Calculated properties

cubic strontium hexaboride in No. 221 by DFT (r2SCAN) → lattice constant a 4.187 Å; vs experiment: a = 4.198 Å
orthorhombic potassium peroxide in No. 64 by r²SCAN+rVV10 → lattice constant a 6.662 Å, lattice constant b 6.911 Å, lattice constant c 6.399 Å; vs experiment: a = 6.736, b = 7.001, c = 6.479 Å (diffraction, on the paper's own axes)
Tl2TeI6 in P21/c by revTPSS → lattice constant a 7.732 Å, lattice constant b 8.669 Å, lattice constant c 13.551 Å, cell angle β 124.24 degrees; vs experiment: a = 7.765, b = 8.174, c = 13.756 Å (X-ray powder diffraction, on the paper's own axes)
tetragonal EuIr2Si2 in No. 139 by DFT (r2SCAN) → lattice constant a 4.101 Å, lattice constant c 10.162 Å; vs experiment: a = 4.074, c = 10.108 Å (diffraction)
B2 RuTi in No. 221 by r²SCAN+D3 → lattice constant a 3.051 Å; vs experiment: a = 3.06 Å (CsCl type)
alpha-aluminum oxyhydroxide by vdW-DF2 → lattice constant a 9.639 Å, lattice constant b 2.911 Å, lattice constant c 4.524 Å; vs experiment: a = 9.421, b = 2.845, c = 4.401 Å (diffraction, on the paper's own axes)
monoclinic MoO7TeZn2 in No. 4 by r²SCAN0 → lattice constant a 5.142 Å, lattice constant b 8.400 Å, lattice constant c 7.241 Å, cell angle β 99.60 degrees
monoclinic IO7Sb5 in No. 14 by vdW-DF-cx → lattice constant a 6.739 Å, lattice constant b 12.524 Å, lattice constant c 13.321 Å, cell angle β 121.28 degrees
tetragonal K2Se6Sn2Zn in No. 130 by B3LYP → lattice constant a 8.653 Å, lattice constant c 20.163 Å; vs experiment: a = 8.151, c = 19.57 Å (293 K, diffraction)
monoclinic AsCu4KS4 in No. 4 by vdW-DF-cx → lattice constant a 6.458 Å, lattice constant b 6.305 Å, lattice constant c 9.500 Å, cell angle β 102.28 degrees
cubic rubidium borohydride in No. 216 by HSEsol → lattice constant a 6.871 Å
D022 VPt3 in I4/mmm by BLYP → lattice constant a 3.957 Å, lattice constant c 8.083 Å; vs experiment: a = 3.86 Å (TiAl3 type (DO22))
NZP-type O12P3RbTi2 by revPBE → lattice constant a 8.500 Å, lattice constant c 23.939 Å; vs experiment: a = 8.29, c = 23.53 Å (295 K, diffraction)
cubic Bi4Ce3Pd3 in No. 220 by SCAN → lattice constant a 9.952 Å; vs experiment: a = 10.058 Å (cubic Y3Sb4Au3 type, XRD)
gallium phosphide by rev-vdW-DF2 → lattice constant a 5.484 Å; vs experiment: a = 5.45 Å (zincblende, table headed low temperature)
tetragonal Rh2SnTi in No. 139 by HSE06+D3 → lattice constant a 4.046 Å, lattice constant c 7.179 Å
C49 zirconium disilicide by r²SCAN+rVV10 → lattice constant a 3.681 Å, lattice constant b 14.812 Å, lattice constant c 3.662 Å; vs experiment: a = 3.706, b = 14.735, c = 3.672 Å (diffraction, on the paper's own axes)
fluorite-type strontium chloride in No. 225 by r²SCAN+D3 → lattice constant a 6.955 Å; vs experiment: a = 6.99 Å (CaF2 type)
rock-salt tantalum carbide by DFT-LDA → lattice constant a 4.414 Å; vs experiment: a = 4.455 Å (rock-salt (B1), most probable value of several determinations)
jamesonite FePb4S14Sb6 by vdW-DF-cx (remark: it relaxed far from the starting structure) → lattice constant a 3.858 Å, lattice constant b 18.984 Å, lattice constant c 15.524 Å, cell angle β 90.24 degrees
rhombohedral lithium molybdate in No. 148 by HSE06+D3 → lattice constant a 14.139 Å, lattice constant c 9.450 Å; vs experiment: a = 14.24 Å
cubic strontium nitrate in No. 205 by DFT (r2SCAN) → lattice constant a 7.769 Å; vs experiment: a = 7.83 Å (G2_1 type, cubic)
B2 FeTi by DFT-LDA → lattice constant a 2.885 Å; vs experiment: a = 2.975 Å (CsCl type)
orthorhombic lanthanum ferrite in No. 62 by optB86b-vdW → lattice constant a 5.424 Å, lattice constant b 7.680 Å, lattice constant c 5.483 Å; vs experiment: a = 5.56, b = 7.85, c = 5.56 Å (orthorhombic perovskite, 300 K, Pnma setting, neutron powder diffraction, on the paper's own axes)
Pb2NbO2(SeO3)2Cl in P21 by BLYP → lattice constant a 9.258 Å, lattice constant b 5.575 Å, lattice constant c 11.176 Å, cell angle β 113.61 degrees
B11 AuTi in No. 129 by DFT-LDA → lattice constant a 3.280 Å, lattice constant c 5.942 Å; vs experiment: a = 3.335, c = 6.028 Å
MoPt in Pmma by r²SCAN0 → lattice constant a 4.435 Å, lattice constant b 2.704 Å, lattice constant c 4.932 Å; vs experiment: a = 4.475, b = 2.729, c = 4.914 Å (on the paper's own axes)
schreibersite (triiron phosphide) by RPBE → lattice constant a 9.143 Å, lattice constant c 4.414 Å; vs experiment: a = 9.1, c = 4.45 Å (tetragonal)
rock-salt europium telluride in No. 225 by BLYP → lattice constant a 6.709 Å; vs experiment: a = 6.598 Å (rock salt, undoped, insulating)
Cs2CrO4 in Pnma by r²SCANh → lattice constant a 8.440 Å, lattice constant b 6.285 Å, lattice constant c 11.197 Å; vs experiment: a = 8.363, b = 6.226, c = 11.135 Å (diffraction, on the paper's own axes)
tetragonal Ru2Si2U in No. 139 by HSE06+D3 → lattice constant a 4.104 Å, lattice constant c 9.369 Å; vs experiment: a = 4.133, c = 9.584 Å (tetragonal ThCr2Si2-type, single crystal, 300 K, single-crystal X-ray diffraction)
cubic Laves phase Fe2Lu by PBE0 → lattice constant a 7.448 Å; vs experiment: a = 7.215 Å (MgCu2 type)